{"compound": "GeTiO3", "space_group": "No. 221", "method": "MACE-MPA-0 (machine-learned potential)", "G_VRH [GPa]": 59.93, "E_Hill [GPa]": 159.5, "elastic stiffness coefficient c11 [GPa]": 271.9, "elastic stiffness coefficient c12 [GPa]": 99.64, "elastic stiffness coefficient c44 [GPa]": 46.85, "Voigt-Reuss-Hill Poisson ratio ν_VRH": 0.331}
{"compound": "cubic strontium titanate", "space_group": "No. 221", "method": "LDA", "calculated minimum direct band gap [eV]": 2.172, "experiment": "smallest direct gap = 3.75 eV (perovskite, ellipsometry)"}
{"compound": "GeSi2N4", "space_group": "No. 9", "system": "-2.25% biaxial strain in the (001) plane", "method": "PET-OMat-S (machine-learned potential)", "volume per atom [A^3/atom]": 10.0}
{"compound": "2H delafossite copper gallium oxide", "system": "+1% biaxial strain in the (0001) plane", "method": "PET-MAD-S 1.6 (machine-learned potential)", "E(ε) − E(0) [meV per atom]": 2.002, "average in-plane stress (tensile positive) [GPa]": 2.886}
{"compound": "Y3Sc2InN6", "space_group": "No. 8", "system": "+3% shear strain between [100] and [010]", "method": "PBEsol", "average distance from each atom to its closest neighbor [Å]": 2.279, "shortest center-to-vertex distance in the N coordination polyhedron [Å]": 2.247, "maximum distance from N to its first-shell neighbors [Å]": 2.453}
{"compound": "WVSi2", "space_group": "Pmc21", "method": "PBE", "E_form [eV atom⁻¹]": -0.23}
{"compound": "BaSrNI", "space_group": "No. 160", "method": "revTPSS", "volume per atom [A^3/atom]": 29.6}
{"compound": "Na2TaNbO6", "space_group": "No. 25", "system": "at 12 GPa", "method": "SevenNet-0 (machine-learned potential)", "volume per atom [A^3/atom]": 12.1}
{"compound": "aluminum chloride", "system": "nanosheet, +3% biaxial strain in its plane", "method": "PBE", "average distance from each atom to its closest neighbor [Å]": 2.370, "out-of-plane distance between the outermost atoms [Å]": 2.659, "shortest center-to-vertex distance in the Cl coordination polyhedron [Å]": 2.370, "maximum distance from Cl to its first-shell neighbors [Å]": 2.370}
{"compound": "WMoSeS2Te", "system": "nanosheet, +0.8% uniaxial strain along a shortest lattice vector", "method": "HSE06@PBE", "calculated minimum direct band gap [eV]": 2.192}
{"compound": "AuCu3V4O12", "space_group": "No. 148", "method": "r2SCAN", "total magnetic moment per atom [Bohr magnetons per atom]": 0.11}
{"compound": "Hf3N2O3", "space_group": "No. 63", "system": "+1.5% uniaxial strain along [001]", "method": "r2SCAN", "hole effective mass mh* harmonically averaged over directions [m₀]": 0.968, "E(ε) − E(0) [meV per atom]": 2.559, "tension-positive uniaxial stress [GPa]": 4.094}